DFT results

- monoclinic nickel tungsten oxide, under uniaxial strain of -2.4% in the [001] direction: HSE06 calculated VBM–CBM gap 3.41 eV [experiment: unstrained NiWO4 (monoclinic wolframite, P2/c): band gap 3.0 eV (powder, 300 K, optical absorption)]
- monoclinic CuPVO4 (#14): PBE+U V/N 12.5 A^3/atom
- trigonal silver thioaluminate (#156), under uniaxial strain of -1% in the [1-100] direction: r2SCAN V/N 18.3 A^3/atom [experiment: unstrained AgAlS2 (P3m1): volume 18.14 Å³/atom (diffraction)]
- monoclinic NaCr2S4 (#10): r2SCAN calculated VBM–CBM gap 0.00 eV
- tetragonal Ti2CN (#123), under uniaxial strain of -1.6% in the [100] direction: PBE lowest q = 0 optical phonon frequency ν_opt (minus sign if imaginary) 287.5 cm^-1
- D022 MoAl3: PET-MAD-S 1.6 (machine-learned potential) heat of formation -0.32 eV per atom
- TaTi2C3 (Immm): vdW-DF mean density of states in a window of roughly ±0.2 eV centred on EF 0.275 states/eV per atom
- tetragonal CuAl3 (#123): PET-OMat-S (machine-learned potential) (remark: without LO-TO splitting) ω_max(Γ) 289 cm^-1
- rhombohedral InGaS2 (#160), constrained to the InGaSe2 lattice: PBE+D3(BJ) Voigt–Reuss–Hill shear modulus 11.60 GPa, Hill-averaged Young's modulus 26.07 GPa, elastic modulus C11 60.96 GPa, elastic modulus C12 10.71 GPa, elastic modulus C13 1.02 GPa
- trigonal GaB2N2As (#156), P = 2.5 GPa: PBEsol mean density of states in a window of roughly ±0.2 eV centred on EF 0.056 states/eV per atom
- Ba2RuTaO6 (P4/mmm): r2SCAN net magnetic moment μ 0.11 μB per atom
- rhombohedral Mg2SbI (#160): PBE+D3(BJ) elastic modulus C13 9.28 GPa, elastic modulus C33 26.31 GPa, elastic modulus C44 7.20 GPa
- rhombohedral ScGa2AlO6 (#146), biaxially strained by -2.25% in the (0001) plane, cell otherwise fixed: PBEsol calculated smallest valence-to-conduction band gap at the same k-point 4.734 eV
- scotlandite (lead sulphite): HSE06@PBE calculated VBM–CBM gap 4.43 eV
- tetragonal Mg2TeS (#115): PBE volumetric mass density 3.061 g/cm³, nearest-neighbor distance averaged over all atoms 2.582 Å, a 4.323 Å, unit-cell edge length c 6.047 Å, mean Mg-site bond distance (CN = 4) 2.644 Å
- gallium monophosphide: GFN1-xTB (tight binding) total energy per atom referenced to the wurtzite (B4) structure -7.45 meV atom⁻¹
- tetragonal Sc2V2GeSi (#99), under uniaxial strain of -2% in the [100] direction: LDA mean density of states in a window of roughly ±0.2 eV centred on EF 1.092 states/eV per atom, highest spin moment of any atom 0.000 μ_B
- monoclinic Zn2Cd2SeTe3 (#5): PET-OMAD-S+D3(BJ) (machine-learned potential) bulk modulus B 52 GPa
- rhombohedral CdHgS2 (#160): PBE Voigt–Reuss–Hill shear modulus 16.62 GPa, Hill-averaged Young's modulus 45.08 GPa, elastic modulus C11 80.62 GPa, elastic modulus C12 41.32 GPa, elastic modulus C13 35.58 GPa, elastic modulus C33 84.22 GPa
- β-In2Se3 (R-3m): optB88-vdW mean density of states in a window of roughly ±0.2 eV centred on EF 0.098 states/eV per atom
- rhombohedral CoNi2WO6 (#146), P = 6 GPa: PBE V/N 10.1 A^3/atom
- trigonal MgCdTe2 (#156): PBEsol volumetric mass density 4.841 g/cm³, nearest-neighbor distance averaged over all atoms 2.791 Å, a 4.565 Å, unit-cell edge length c 7.449 Å, mean Cd-site bond distance (CN = 4) 2.804 Å
- Sr2RuTaO6 (P4/mmm), +0.75% uniaxial strain along [110]: LDA mean density of states in a window of roughly ±0.2 eV centred on EF 0.359 states/eV per atom, spin polarization near the Fermi level -12.36 %, highest spin moment of any atom 0.572 μ_B
- hexagonal InAl3C3 (#187): PBEsol heat of formation 0.32 eV per atom